First-principles data

| compound | space group | case | method | remark | result | measured |
|---|---|---|---|---|---|---|
| CdLiBN2 | No. 119 | - | r²SCAN | - | bulk modulus B_0 82 GPa | - |
| FeBi2TiO6 | No. 148 | under biaxial strain of -3% in the (0001) plane | r²SCAN | - | largest local spin magnetic moment μ_spin 3.645 Bohr magnetons; energy relative to the unstrained structure 23.19 meV/atom; mean in-plane stress σ_∥ (positive = tensile) -9.726 GPa | - |
| Cs2MnCl4 | I4/mmm | - | r2SCAN+rVV10 | not the ground state | harmonic mean of the directional hole effective masses 0.639 m0; largest local spin magnetic moment μ_spin 4.579 Bohr magnetons | ordered moment 4.9 μB (α (low-temperature, K2NiF4 type), for Mn, 4.2 K, neutron diffraction) |
| Mg3BN3 (magnesium boron nitride) | No. 123 | - | PET-OMat-S (machine-learned potential) | - | V/N 10.9 Å^3/atom | Mg3BN3 (P63/mmc): volume 12.46 Å³/atom (diffraction) |
| PdGeS | Pca21 | - | HSE | - | unit-cell parameter a 5.876 angstrom; unit cell dimension b 5.941 angstrom; c lattice constant 5.841 angstrom; mass per unit volume 6.877 g/cm3; mean distance to the closest neighbouring atom 2.346 angstrom; shortest Ge–neighbor distance in the first coordination shell 2.292 angstrom | - |
| Y4Ir3Au | P4/mmm | - | PET-OMat-S (machine-learned potential) | - | ΔH_f -0.85 eV atom⁻¹ | - |
| CsCr5Se8 | C2/m | at 1 GPa | r²SCAN | - | largest local spin magnetic moment μ_spin 3.184 Bohr magnetons | - |
| Ga5PtU | No. 123 | - | WC | doubtful | largest local spin magnetic moment μ_spin 0.730 Bohr magnetons | ordered moment 0.24 μB (for U, neutron diffraction) |
| CaBaTe2 | No. 123 | - | GGA-PBEsol | - | V/N 37.1 Å^3/atom | - |
| Pb3SSe2 | No. 164 | under biaxial strain of -0.75% in the (0001) plane | GGA-PBEsol | - | minimum optical phonon frequency ω_min at the Γ point (imaginary modes negative) 40.58 cm^-1 | - |
| ScTi2AlO6 | R3 | - | SevenNet-l3i5 (machine-learned potential) | - | elastic constant C44 67.50 GPa; Poisson's ratio (Voigt–Reuss–Hill average) 0.342; longitudinal wave velocity of the polycrystalline aggregate 8.340 km/s; transverse sound velocity v_t of the polycrystalline aggregate 4.086 km/s; Debye temperature from elastic constants 624.0 K | - |
| PtTaSi | No. 62 | under biaxial strain of -0.75% in the (001) plane | r²SCAN | - | unit-cell parameter a 6.386 angstrom; unit cell dimension b 3.773 angstrom; c lattice constant 7.456 angstrom; mass per unit volume 14.94 g/cm3; mean distance to the closest neighbouring atom 2.474 angstrom; shortest Pt–neighbor distance in the first coordination shell 2.383 angstrom | PtTaSi (Pnma): a = 6.399, b = 3.815, c = 7.367 Å (powder XRD, on the paper's own axes) |